Crystal; Symmetry; Method; Remark; Formation energy from the elements [eV per atom]; lab value
rhombohedral Mn₂ZnC; R3̄m; HSE06 hybrid DFT; doubtful: it includes the strain energy of another functional's geometry; 0.29; -
monoclinic ordered CsK₀.₅Rb₀.₅Te₂Se; Cm; SCAN; doubtful: it includes the strain energy of another functional's geometry; -0.84; -
monoclinic Zr₃Sc₅Pb₈; Cm; SCAN; doubtful: it includes the strain energy of another functional's geometry; -0.42; -
monoclinic silicon carbide; Cm; SevenNet-0 (machine-learned potential); -; 0.41; SiC (F-43m): formation enthalpy -73.19 kJ/mol, or -0.3793 eV/atom (298.15 K)
orthorhombic Fe₂PtNi₉; Cmmm; SevenNet-l3i5 (machine-learned potential); -; -0.09; -
tetragonal WMo₂Co₂; I4mm; r2SCAN+rVV10; doubtful: it includes the strain energy of another functional's geometry; 0.12; -
triclinic ordered Cs₀.₅Rb₀.₅CdSb₀.₅As₀.₅; P1; vdW-DF2; doubtful: it includes the strain energy of another functional's geometry; -0.38; -
cubic ordered Sc₃Mg₀.₅Zn₀.₅O; Fm3̄m; r2SCAN meta-GGA; -; -1.43; -
orthorhombic BaScCuSe₃; Cmcm; r2SCAN meta-GGA; -; -1.74; -
cubic ScIrCoIn; F4̄3m; HSE06 hybrid DFT; doubtful: it includes the strain energy of another functional's geometry; -0.48; -
monoclinic BaSrLaTaO₆; Cm; HSE06 hybrid DFT; -; -3.23; -
monoclinic ordered Cd₀.₈Hg₀.₂Te; Cm; vdW-DF3-opt2; doubtful: it includes the strain energy of another functional's geometry; -0.31; -
Al4Se5S; Cm; DFT-LDA; -; -0.92; -
Ga4Al2PBi3Sb2; P1; r2SCAN meta-GGA; -; -0.12; -
cubic ordered Mg₀.₅Cd₁.₅Ge; Pn3̄m; DFT (PBEsol); -; 0.00; -
orthorhombic InSb₃S₆; Cmc2₁; rVV10; -; -0.39; -
tetragonal IrPt; P4/nmm; SevenNet-0 (machine-learned potential); -; 0.02; -
hexagonal KAgLa₂Cd₂F₁₂; P6̄; DFT (PBEsol); -; -2.97; -
tetragonal ordered Ga₀.₂Al₀.₈As₀.₄Sb₀.₆; I4̄m2; HSE06 hybrid DFT; -; -0.36; -
orthorhombic Mn₃Pt₂Ni₅; Pmmm; HSE06 hybrid DFT; doubtful: it includes the strain energy of another functional's geometry; -0.34; -
trigonal CoPtF₆; P3̄1c; HSE06 hybrid DFT; -; -1.88; -
tetragonal Ba₂Y₂Bi₂S; I4/mmm; HSE06 hybrid DFT; doubtful: it includes the strain energy of another functional's geometry; -1.35; -
CaSc4Zn5; P4/mmm; PET-OMat-S (machine-learned potential); -; -0.34; -
tetragonal Cr₃Pd₂; I4/mmm; MS-B86bl; doubtful: it includes the strain energy of another functional's geometry; 0.16; -